DFT results

Formula; Space group; Functional; Volume per atom [Å³ per atom]; expt.
spinel ZnCr2S4; Fd-3m; HSE06 hybrid DFT; 18; volume = 17.78 Å³/atom (diffraction)